ZnSrO2 (R-3m, #166), +2.4% biaxial strain in the (0001) plane
functional: DFT-HSE06
theoretical direct band gap: 4.372 eV
elastic strain energy: 5.763 meV/atom
average in-plane stress (tensile positive): 2.095 GPa
observed: ZnSrO2 (Pnma): band gap 3.95 eV (nanostructure, optical absorption edge)

Al3BN2P2 (P-4m2, #115)
functional: DFT-PBEsol
cell volume per atom: 12.8 Å³ per atom

GaIn2As3 (P3m1, #156)
functional: DFT-r2SCAN
remark: doubtful: the gap is so narrow that the bands may be crossed or inverted
theoretical band gap: 0.05 eV

InCdTi10 (C2/m, #12)
functional: DFT-HSE06
heat of formation: -0.02 eV per atom

TaSn2Se4Te2 (C2/m, #12), +1% biaxial strain in the (001) plane
functional: optB86b-vdW
electronic DOS in a window of about ±0.2 eV centered on the Fermi energy: 0.504 states/eV per atom

R-Nb2O5 (C2/m)
functional: DFT-HSE06
lowest optical-branch frequency at the BZ center (negative for an imaginary mode): 130.4 cm⁻¹

PtFeF6 (R-3, #148)
functional: DFT-r2SCAN
magnetic moment: 0.50 μB/atom

Ga2GeTe (I-42d, #122), +1% biaxial strain in the (001) plane
functional: DFT-PBEsol
remark: without LO-TO splitting
highest Γ-point phonon frequency: 282 cm⁻¹

Cd2Cs (Imma, #74)
functional: PET-OMat-S (machine-learned potential)
lowest optical-branch frequency at the BZ center (negative for an imaginary mode): 14.37 cm⁻¹

ordered TaAl0.75Ga0.25B (Cm, #8)
functional: DFT-PBEsol
remark: doubtful: it relaxed to a cell whose proportions differ from the given one's by over 8%
longitudinal sound velocity v_l (polycrystalline): 6.030 km/s
isotropic aggregate V_S: 3.537 km/s
θ_D from elastic constants: 505.0 K

Ti3C2Ge (P63/mmc), -0.8% biaxial strain in the (0001) plane
functional: DFT-r2SCAN
electronic DOS in a window of about ±0.4 eV centered on the Fermi energy: 0.308 states/eV per atom
elastic strain energy: 2.131 meV/atom
average in-plane stress (tensile positive): -3.456 GPa

NbW2TiC2 (Pm, #6), on the lattice of TiTa2NbC2
functional: DFT-HSE06
theoretical band gap: 0.00 eV

GaPSSe3 (P1)
functional: r2SCANh
theoretical band gap: 2.58 eV

AlAgPtW (F-43m, #216)
functional: DFT-r2SCAN
heat of formation: 0.28 eV per atom

ZnPdLa2As2O2 (P-4m2, #115), +1.6% uniaxial strain along [100]
functional: DFT-PBEsol
electronic DOS in a window of about ±0.2 eV centered on the Fermi energy: 0.444 states/eV per atom
elastic strain energy: 1.280 meV/atom
σ_uniaxial (tensile > 0): 1.615 GPa

FeInB2O6 (R-3, #148), +2% uniaxial strain along [11-20]
functional: DFT-r2SCAN
remark: not the ground state
lowest optical-branch frequency at the BZ center (negative for an imaginary mode): 176.6 cm⁻¹

BiCa2K2As (P4mm, #99), +0.75% biaxial strain in the (001) plane
functional: DFT-r2SCAN
lowest optical-branch frequency at the BZ center (negative for an imaginary mode): 42.29 cm⁻¹
mean high-frequency relative permittivity: 5.747
mean long-wavelength refractive index: 2.397

Ti4W (C2/m, #12), on the lattice of WMo4
functional: DFT-PBEsol
electronic DOS in a window of about ±0.2 eV centered on the Fermi energy: 1.325 states/eV per atom

Ga6P2AsSb3 (P3m1), +3.6% uniaxial strain along [0001]
functional: PET-MAD-S 1.6 (machine-learned potential)
lowest optical-branch frequency at the BZ center (negative for an imaginary mode): 34.39 cm⁻¹

NbLaBa2O6 (R-3, #148), -1.6% biaxial strain in the (0001) plane
functional: HISS+SOC
theoretical direct band gap: 5.496 eV

Al3B2As5 (R3m, #160), -2.4% biaxial strain in the (10-10) plane
functional: PET-OMat-S (machine-learned potential)
cell volume per atom: 19.0 Å³ per atom

wolframite-type InVO4 (P2/c)
functional: DFT-HSE06
remark: doubtful: it includes the strain energy of another functional's geometry
energy relative to the Cmcm phase: 97.47 meV/atom

TaCsOBrCl3 (P1, #1)
functional: DFT-r2SCAN
heat of formation: -2.07 eV per atom

CrB-type CaSi, -3% uniaxial strain along [100], other dimensions held
functional: SevenNet-0 (machine-learned potential)
remark: without LO-TO splitting
highest Γ-point phonon frequency: 300 cm⁻¹
observed: CaSi (Cmcm): highest zone-centre phonon 355.9 cm⁻¹ (film, micro-Raman at room temperature)

BiSbTe3 (C2/m)
functional: HSE06+D3(BJ)
remark: doubtful: it includes the strain energy of another functional's geometry
alloy formation enthalpy from the P-3m1 parent compounds Sb2Te3 and Bi2Te3: 1.433 meV/atom

ZrTiB4 (P6/mmm), 2 + 2 superlattice
functional: WC
theoretical band gap: 0.00 eV

Ca3AsBrCl2 (P4/mmm, #123)
functional: GAM
theoretical direct band gap: 1.741 eV

MgPb2SSe2 (Imm2, #44)
functional: DFT-r2SCAN
CBM effective mass: 0.24 m_e

In2Se (P-3m1, #164)
functional: DFT-HSE06
remark: without LO-TO splitting
highest Γ-point phonon frequency: 115 cm⁻¹

ordered ZnTe0.5Se0.5 (Cm, #8)
functional: MACE-MPA-0 (machine-learned potential)
remark: doubtful: this method may have relaxed the cell to another structure than the given one
Voigt–Reuss–Hill shear modulus: 9.24 GPa
VRH-averaged elastic modulus E: 24.11 GPa
maximum phonon frequency at Γ (simulation cell): 211.5 cm⁻¹
alloy formation enthalpy from the I4/m parent compounds ZnSe and ZnTe: 16.33 meV/atom

Na2NiZnO4 (P2/m), -1.2% uniaxial strain along [100]
functional: PBEsol+DMFT
maximum dynamically screened moment of a d shell in the paramagnetic state: 0.331 μ_B
largest instantaneous d-electron local moment: 1.224 μ_B
quasiparticle mass renormalisation: 1.312

BeMgGe2P4 (I-4, #82), +2% biaxial strain in the (110) plane, other dimensions held
functional: PET-OMAD-S (machine-learned potential)
remark: without LO-TO splitting
highest Γ-point phonon frequency: 506 cm⁻¹